{"formula": "triclinic C₂₀H₁₇ClN₂O₄", "sg": "P1", "case": "at 1.5 GPa", "xc": "rVV10", "mean atomic volume [Å³ per atom]": 8.9, "measured": "C20H17ClN2O4 (P1) at ambient pressure: volume 10.29 Å³/atom (296 K, diffraction)"}
{"formula": "monoclinic intermetallic MoWCoAl₆", "sg": "P2", "xc": "r2SCAN meta-GGA", "mean atomic volume [Å³ per atom]": 14.4}
{"formula": "tetragonal Cu₂EuBaSe₂F₂", "sg": "P4mm", "case": "(001) in-plane biaxial strain of -1%", "xc": "DFT (PBEsol)", "mean atomic volume [Å³ per atom]": 18.1}
{"formula": "orthorhombic barium magnesium sulfide (BaMgS₂)", "sg": "Pmmn", "xc": "DFT (PBEsol)", "mean atomic volume [Å³ per atom]": 24.7}
{"formula": "tetragonal cadmium germanide (Cd₈Ge)", "sg": "I4/mmm", "xc": "r2SCAN+rVV10+SOC", "mean atomic volume [Å³ per atom]": 21.0}
{"formula": "monoclinic MgCu₂SiSSe₃", "sg": "Cm", "xc": "PBEsol+U", "mean atomic volume [Å³ per atom]": 20.8}
{"formula": "monoclinic C₄H₅F₂NO₂", "sg": "P2₁/c", "xc": "MACE-MPA-0+D3(BJ) (machine-learned potential)", "remark": "doubtful: it relaxed to a cell whose proportions differ from the given one's by over 8%", "mean atomic volume [Å³ per atom]": 9.8, "measured": "volume 9.49 Å³/atom (293 K, diffraction)"}
{"formula": "SrSc2TiO6", "sg": "P4/mmm", "xc": "HSE06 hybrid DFT", "mean atomic volume [Å³ per atom]": 12.4}
{"formula": "trigonal intermetallic NiAgPd₂In₂", "sg": "P3m1", "case": "(112̄0) in-plane biaxial strain of +2%", "xc": "PET-MAD-S 1.6 (machine-learned potential)", "mean atomic volume [Å³ per atom]": 16.6}
{"formula": "1T-ZrTe₂", "case": "uniaxial [112̄0] strain of +1%", "xc": "rev-vdW-DF2", "mean atomic volume [Å³ per atom]": 30.1}
{"formula": "tetragonal intermetallic Hf₄MnGa", "sg": "P4/mcc", "xc": "SevenNet-0 (machine-learned potential)", "mean atomic volume [Å³ per atom]": 19.4}
{"formula": "Au2Cu3NiIn2", "sg": "Amm2", "xc": "DFT (PBEsol)", "mean atomic volume [Å³ per atom]": 15.0}